DFT results

## Ga5H9 (I4mm)
r²SCAN+D4 results
calculated energy band gap: 2.7 eV

## MnAt2 (C2/m)
MS1 results
largest local magnetic moment (spin contribution): 4.466 Bohr magnetons

## GaSF (P3m1), under 1 GPa
vdW-DF2 results
direction-averaged hole mass mh (harmonic mean): 1.706 m_e

## FeCo2Ga3 (P4/mmm)
vdW-DF2 results
remark: doubtful: the cell isn't fully relaxed
magnetic moment per atom: 0.1 μB per atom

## CaHfSiGeO7 (P1)
MACE-MPA-0+D3(BJ) (machine-learned potential) results
ΔEf: -3.0 eV atom⁻¹

## K5AgO2Te (P4/mmm)
DFT-r2SCAN results
elastic constant C13: 15.44 GPa
elastic constant C33: 54.27 GPa
elastic constant C44: 8.01 GPa
Poisson's ratio (Voigt–Reuss–Hill average): 0.297
speed of sound (longitudinal, polycrystalline): 3.747 km s⁻¹
polycrystalline shear wave velocity: 2.015 km s⁻¹

## Mo6Al7 (R-3m), uniaxial strain ∥ [0001]: -2%
EAM (force field) results
remark: doubtful: it relaxed to a cell whose proportions differ from the given one's by over 8%
total energy per atom referenced to zero strain: 4.096 meV per atom
stress along the uniaxial loading direction (positive for tension): -3.959 GPa

## infinite-layer LaNiO2, uniaxial strain ∥ [001]: +2.4%
DFT-HSE06 results
calculated energy band gap: 0.0 eV

## Ag2O3 (Fdd2), (100) biaxial strain, ε = +1%
DFT-r2SCAN results
length of lattice vector a: 10.43 angstrom
cell length b: 13.05 angstrom
c lattice constant: 3.718 angstrom
ρ_calc: 6.925 g/cm^3
⟨dNN⟩: 1.987 angstrom
minimum first-shell distance around Ag: 1.962 angstrom
experiment: Ag2O3 (Fdd2): a = 10.49, b = 12.869, c = 3.664 Å (diffraction, on the paper's own axes); unstrained Ag2O3 (Fdd2): density = 7.084 g/cm³

## Y5ScIr3Pd3 (Imm2)
r²SCAN+SOC results
density of states within about 0.4 eV of the Fermi energy: 0.475 states/eV per atom

## Sc5SiTe4 (I4/m)
r²SCAN+D3(BJ)-ATM+SOC results
remark: doubtful: it includes the strain energy of another functional's geometry
ΔEf: -1.3 eV atom⁻¹

## L12 MnPt3, parallel spins
DFT-r2SCAN results
magnetic moment per atom: 1.2 μB per atom
experiment: MnPt3 (Pm-3m): saturation moment per atom = 1.01 μB

## Ag3Cu3Ga2 (Pmmm)
DFT-PBEsol results
V/N: 14 Å3/atom

## Sr4TeSe3 (Imma)
DFT (LDA) results
direction-averaged hole mass mh (harmonic mean): 0.384 m_e

## InSnSb (P63mc)
MACE-MPA-0 (machine-learned potential) results
arithmetic mean of the Voigt and Reuss shear moduli: 13.23 GPa
VRH-averaged elastic modulus E: 34.05 GPa
elastic constant C11: 42.09 GPa
elastic constant C12: 20.52 GPa
elastic constant C13: 20.52 GPa
elastic constant C33: 33.71 GPa

## hexagonal BaTiSe3, uniaxial strain ∥ [0001]: -2%
DFT-r2SCAN results
V/N: 26 Å3/atom